## tetragonal As2BaMn2 (space group #139), +1% biaxial strain in the (100) plane
DFT-PBEsol results
density of states within about 0.2 eV of the Fermi level: 0.198 states/eV per atom
largest spin moment on one atom: 3.239 μB
energy relative to the unstrained cell: 1.364 meV/atom
mean in-plane stress, positive in tension: 1.102 GPa
measured: unstrained As2BaMn2 (ThCr2Si2 type, I4/mmm): ordered moment = 3.9 μB (for Mn)

## tetragonal Al3Co4Zn (space group #123)
DFT-PBEsol results
formation energy: -0.5 eV per atom

## cubic AlCoMn2 (space group #216), +1.5% biaxial strain in the (110) plane, other dimensions held
DFT-r2SCAN results
largest spin moment on one atom: 3.641 μB
energy relative to the unstrained cell: 6.312 meV/atom
mean in-plane stress, positive in tension: 5.198 GPa

## SrGa2AsPO7 (space group R3)
DFT-PBEsol results
mean electron effective mass: 2.08 electron masses

## BaCdO2 (space group P4/mmm)
DFT-HSE06 results
bulk modulus: 93 GPa

## orthorhombic AgCu3Sn4Zr2 (space group #21)
DFT-HSE06 results
remark: doubtful: it includes the strain energy of another functional's geometry
formation energy: -0.1 eV per atom

## AuSi2 (space group Pbca)
DFT-r2SCAN results
formation energy: 0.1 eV per atom

## orthorhombic MnSn4 (space group #69)
DFT-PBEsol results
volume: 24 Å³ per atom

## Sr4Li3Sn (space group Pmm2)
PET-OMat-S (machine-learned potential) results
volume: 37 Å³ per atom

## Zr4TiRuN6 (space group Amm2)
DFT-r2SCAN results
density: 7.120 g/cm³
mean distance to the nearest neighbour: 2.187 Å
lattice constant a: 5.394 Å
lattice constant b: 3.112 Å
lattice constant c: 16.61 Å
mean distance from the Ru site to its 6 nearest neighbours: 2.328 Å

## rhombohedral MnS (space group #166), on the lattice of MnSe
DFT (LDA) results
hole mass (harmonic mean over directions): 0.336 m_e
largest spin moment on one atom: 4.571 μB
measured: unstrained MnS (α, Fm-3m): ordered moment = 5 μB (for Mn, low temperature, neutron diffraction)

## trigonal Hf2Se3Te3Ti (space group #156)
r²SCAN+rVV10 results
formation energy: -1.2 eV per atom